First-principles data

HSE06 run on Ca₃GaN₃ [No. 176] finished: E_form = -0.8 eV per atom
an optimally tuned hybrid (PBE-based) run on SrCu₂O₂ [No. 141] finished: tuned fraction of short-range exact exchange = 27.8 %, second central moment of the Wannier function used in the tuning procedure = 0.90 Å²
r²SCAN, for one domain at 0 K run on betaII-Li₂ZnSiO₄ finished: absolute value of the piezoelectric charge constant d33 along the c axis = 6.6 pC/N
r²SCAN run on Ti3Bi2 [R-3m] finished: charge-current spin polarization Pj (majority spin positive) = 0.00 %, ħω_p (minimum over directions) = 1.35 eV, maximum plasma frequency over all directions = 2.14 eV, resistivity scaling figure of merit ρ0 × λ = 35.1 10⁻¹⁶ Ω m², resistivity times electron mean free path along the axis where the product is smallest = 28.8 10⁻¹⁶ Ω m², resistivity × electron MFP, worst axis = 62.3 10⁻¹⁶ Ω m²
r²SCAN run on Hf3AlN [Cmcm] finished: ρ_calc = 11.52 g cm⁻³, decomposition energy (negative if stable) = -35 meV/atom, cohesive energy = 6.55 eV per atom, density of states at the Fermi energy = 0.46 per eV per atom; vs measured: Hf3AlN (phase not stated): density 11.2 g/cm³ (ceramic)
r²SCAN0 run on tetragonal Y₂Ge₂O₇ finished: cell volume per atom = 13 A^3/atom; vs measured: volume 13.01 Å³/atom (295 K, diffraction)
HSE06 run on Lu₂V₂O₇ [No. 12] finished: calculated band gap = 1.2 eV
G0W0@r²SCAN (with r²SCAN's spin-orbit coupling added) run on ordered Mg₀.₅Cd₀.₅Se [No. 115] finished: calculated difference between the direct and fundamental band gaps (G0W0+SOC) = 0.00 eV
r²SCAN run on SrCu₄P₃ [No. 123] finished: r2SCAN electron-phonon resistivity at room temperature in the lowest-resistivity direction = 19.53 μΩ-cm, resistivity ratio of the least conductive to the most conductive direction at the r2SCAN level = 1.06, phonon-limited resistivity at 77 K from the Ziman formula (r2SCAN) = 3.29 μΩ-cm, temperature coefficient of the phonon-limited resistivity at room temperature in r2SCAN = 0.367 % per K, Drude momentum relaxation time at room temperature calculated with r²SCAN = 13.7 fs, plasma energy ħω_p (r2SCAN) = 4.20 eV
r²SCAN run on CaCu4P2 [P42/mnm], (201) surface finished: workfunction = 4.2 eV
r²SCAN+rVV10 run on alpha-CoI2 [P-3m1], (01-13) surface finished: surface energy γ = 0.2 J/m2
r²SCAN, of the electrons alone, at long wavelengths run on Ca2BeSi2O7 [P-421m] finished: birefringence magnitude = 0.014, refraction index = 1.689; vs measured: refractive index 1.664 (gugiaite, at 589 nm, single value)